Calculated properties

Na2TlPuCl6 (R3, No. 146); r2SCAN+rVV10; modulus of the Pu atomic spin moment with SO coupling: 4.55 μB; net spin moment with SOC: 4.85 μB per formula unit
Ba3Ag4Sn8 (C2/m, No. 12); r2SCAN meta-GGA; per-atom electron population of the occupied Sn(5p) states: 3.0; occupied Sn 5p band centre relative to EF: -2.78 eV
C12H8N4O14Pr2 (C2/c, No. 15); r2SCAN+rVV10; average Bader volume of Pr: 16.7 Å^3; average Bader volume of C: 7.2 Å^3; average Bader volume of O: 16.6 Å^3; average Bader volume of N: 14.6 Å^3; average Bader volume of H: 3.0 Å^3
YIn3Br6 (P21/c, No. 14); r2SCAN+rVV10; effective mass of electrons: 1.30 m0
YPt2Zn2 (I4/mmm, No. 139); r2SCAN meta-GGA; first-neighbor distance r(Pt–Zn): 2.59 Å; first-neighbor distance r(Y–Pt): 3.02 Å
ordered Mg7In0.5Ga0.5 (P4/mmm, No. 123); r2SCAN meta-GGA; EFG Vzz (In): 3.40 ×10²¹ V/m²; EFG asymmetry parameter η at the In site: 0.00; magnitude of CQ(In): 63.5 MHz; In NQR frequency ν_NQR (highest line): 10.6 MHz; EFG Vzz (Ga): 1.32 ×10²¹ V/m²; EFG asymmetry parameter η at the Ga site: 0.00
Zr2MnIr3 (R-3m, No. 166); r2SCAN meta-GGA; ΔHf: -0.80 eV per atom
ordered PdIn0.5Al0.5 (P4/mmm, No. 123); r2SCAN meta-GGA; ratio of absorption cross-section to particle volume for a small sphere suspended in water at wavelengths of 400 to 700 nm: 26 μm²/μm³; ratio of absorption cross-section to particle volume for a small sphere suspended in water at wavelengths of 700 to 1350 nm: 4.7 μm²/μm³
NaSnP (P63mc, No. 186); r2SCAN meta-GGA; r2SCAN gap without SOC: 0.87 eV; vs experiment: optical gap 0.95 eV (from a Tauc plot for an indirect gap, at an unstated temperature, by diffuse reflectance)
monoclinic sodium yttrium chloride; r2SCAN+rVV10; mean atomic volume: 24.3 Å3/atom; vs experiment: volume 25.23 Å³/atom (293 K, diffraction)
La2Rh4IrSb3 (P-4m2, No. 115); r2SCAN meta-GGA; net spin moment with SOC: 0.75 μB per formula unit
CrFe6Ge (Pm-3, No. 200); r2SCAN meta-GGA; Re εr at 633 nm wavelength: -6.7; imaginary dielectric function ε2(633 nm): 33
CuAlTeS (Cc); r2SCAN meta-GGA; energy separation ΔE to the next valence band: 0.17 eV
Sc5RuIn4 (P4/mmm, No. 123); r2SCAN meta-GGA; mean atomic volume: 21.2 Å3/atom
YNiP (P-6m2, No. 187); r2SCAN meta-GGA; EFG Vzz (Y): 0.09 ×10²¹ V/m²; EFG asymmetry parameter η at the Y site: 0.00; EFG Vzz (Ni): 4.23 ×10²¹ V/m²; EFG asymmetry parameter η at the Ni site: 0.00; magnitude of CQ(Ni): 16.6 MHz; Ni NQR frequency ν_NQR (highest line): 8.28 MHz
MgAgAu14 (P4/mmm, No. 123); r2SCAN meta-GGA; ratio of absorption cross-section to particle volume for a small sphere suspended in water at wavelengths of 400 to 700 nm: 31 μm²/μm³; ratio of absorption cross-section to particle volume for a small sphere suspended in water at wavelengths of 700 to 1350 nm: 1.0 μm²/μm³